Simulation summary

With CHGNet 0.3.0 (machine-learned potential), we obtain for copper manganese tin selenide (Amm2) a volume per atom of 24.2 Å^3/atom.
With revTPSS, we obtain for NbTi3O8 (C2/m) (biaxially strained by +1.5% in the (001) plane) a calculated band gap Eg of 0.00 eV.
Calculations on Ba4Sb3 (I-43d) (cell parameters taken from Ba4Bi3) with r2SCAN+rVV10 (remark: doubtful) yield a density of states N(E) averaged over approximately EF ± 0.4 eV of 0.658 states/eV per atom.
With PET-OMAD-S (machine-learned potential), we obtain for La2Ag4ZnPb (R-3m) (remark: without LO-TO splitting) a highest phonon wavenumber at q = 0 (without LO–TO splitting) of 158 cm⁻¹.
Calculations on TaW2TiSe8 (Pmm2) with PBE+D3(BJ) yield a density of states N(E) averaged over approximately EF ± 0.4 eV of 0.506 states/eV per atom.
Calculations on AuIn3 (P4/mmm) with MACE-MPA-0 (machine-learned potential) (remark: doubtful: it relaxed to a cell whose proportions differ from the given one's by over 8%) yield a lowest optical phonon frequency at Γ (imaginary shown as negative) of 18.79 cm⁻¹.
With GGA-PBEsol, we obtain for Pd2ZnBi (Fm-3m) (cell parameters taken from Pd2AgBi) a B0 of 110 GPa.
With GGA-PBE, we obtain for Sr2AgAuP2 (P-6m2) a formation energy from the elements of -0.85 eV atom⁻¹.
Calculations on SrSc2TiO6 (R32) with MACE-MPA-0 (machine-learned potential) (remark: without LO-TO splitting) yield a highest phonon wavenumber at q = 0 (without LO–TO splitting) of 729 cm⁻¹.
With GGA-PBE, we obtain for a sheet of AsSbSTe2 (remark: doubtful) a conduction band minimum below the vacuum level of 3.97 eV.
With GGA-PBEsol, we obtain for LiSbSe2 (R-3m) a formation energy from the elements of -0.64 eV atom⁻¹.
Calculations on neodymium cuprate (I4/mmm) with CHGNet 0.3.0 (machine-learned potential) yield a volume per atom of 13.1 Å^3/atom. In the lab, it shows a volume of 13.45 Å³/atom (20 K, diffraction).